Calculated properties

We ran PBEsol on CaSbAsO₆ (P312) and found that its average volume per atom is 13 Å³ per atom.

When Hg₄Sr₂Ba (Immm) ((001) plane strained biaxially by -4.5%) is calculated with PBEsol, the average volume per atom is 30 Å³ per atom.

When Al₃Co₂ (P3̄m1) is calculated with PBEsol, the average volume per atom is 13 Å³ per atom.

We ran r2SCAN on MoTi₂ZrN₄ (R3m) and found that its average volume per atom is 10 Å³ per atom.

We ran r2SCAN on PtRh₃Ca₂ (R3̄m) (under 2.5 GPa) and found that its average volume per atom is 18 Å³ per atom.

When Zn₃Pb₂Te₅ (R3m) (under 3 GPa) is calculated with PET-OMAD-S+D3(BJ) (machine-learned potential), the average volume per atom is 30 Å³ per atom.

When tetragonal WBaO₄ is calculated with HSE06, the average volume per atom is 17 Å³ per atom.

When Au₆PtAg (I4/mmm) ((110) plane strained biaxially by +2.25%) is calculated with PET-OMat-S (machine-learned potential), the average volume per atom is 18 Å³ per atom.

We ran PBEsol on GaIn₂P₃ (C2/m) and found that its average volume per atom is 20 Å³ per atom.

When HfAg₃LiTe₄ (P4̄3m) is calculated with HSE06, the average volume per atom is 31 Å³ per atom.

We ran r2SCAN+D3(BJ) on POBr₃ (Pmn2₁) and found that its average volume per atom is 32 Å³ per atom. When POBr3 (Pnma) is measured, the volume is 29.13 Å³/atom (diffraction).

When Mn4SnSb3 (P-6m2) (spins parallel) is calculated with r2SCAN (remark: doubtful), the average volume per atom is 21 Å³ per atom.

We ran r2SCAN on AuPd₃Nb₆ (Amm2) and found that its average volume per atom is 17 Å³ per atom.

We ran PBEsol on Os2PO5 (I41/amd) (-1% uniaxial strain along [001]) and found that its average volume per atom is 11 Å³ per atom.

When In₇Hg (Fm3̄m) is calculated with SevenNet-l3i5 (machine-learned potential), the average volume per atom is 27 Å³ per atom.

We ran r2SCAN on GaInSbAs (Cm) (under 2 GPa) and found that its average volume per atom is 28 Å³ per atom.

When Sn₃Mg (Pm3̄m) is calculated with r2SCAN, the average volume per atom is 25 Å³ per atom.

When AlIrZr (P6̄2m) is calculated with PBEsol, the average volume per atom is 17 Å³ per atom.

We ran PBE+U on Sr4Co6WO16 (Fmm2) and found that its average volume per atom is 17 Å³ per atom.

We ran HSE06 on ZnCr₄Mo (F4̄3m) and found that its average volume per atom is 12 Å³ per atom.

We ran PBEsol on HgNa₄P₂ (R3̄m) (uniaxial strain ∥ [0001]: +0.75%) and found that its average volume per atom is 26 Å³ per atom. As measured, unstrained HgNa4P2 (R-3m) has a volume of 26.32 Å³/atom (diffraction).

When Au (Fm-3m) (+1.5% biaxial strain in the (111) plane) is calculated with r2SCAN, the average volume per atom is 18 Å³ per atom. In the lab, unstrained Au (Fm-3m) shows a volume of 16.96 Å³/atom (diffraction).

When MoNb₂Se₄Te₂ (P3m1) is calculated with r2SCAN+rVV10, the average volume per atom is 24 Å³ per atom.

When CuNiO2 (I4122) (+2% biaxial strain in the (100) plane) is calculated with HISS, the average volume per atom is 10 Å³ per atom.

We ran r2SCAN on Al₇P₂As₃Bi₂ (R3m) and found that its average volume per atom is 24 Å³ per atom.

We ran PBEsol on RhNiAgTi3 (Amm2) and found that its average volume per atom is 15 Å³ per atom.

We ran r2SCAN on Ga₄AgNi (P4/mmm) (uniaxial strain ∥ [001]: -2%) and found that its average volume per atom is 17 Å³ per atom.

We ran PET-OMAD-S (machine-learned potential) on AlV₄B₅ (Amm2) (under 3 GPa) and found that its average volume per atom is 9 Å³ per atom.

When Lu₂Ba₂O₅ (P4/mmm) is calculated with r2SCAN, the average volume per atom is 17 Å³ per atom.

When Hg₂Cd₅Se₇ (R3m) is calculated with PET-OMat-S (machine-learned potential), the average volume per atom is 30 Å³ per atom.

When SbNS2F6 (C2/m) (at 2 GPa) is calculated with r2SCAN+D3(BJ), the average volume per atom is 15 Å³ per atom.

We ran PBEsol on Ta₂B (I4/mcm) ((001) plane strained biaxially by +1.5%) and found that its average volume per atom is 14 Å³ per atom. Experiment gives unstrained Ta2B (I4/mcm) a volume of 13.56 Å³/atom (diffraction).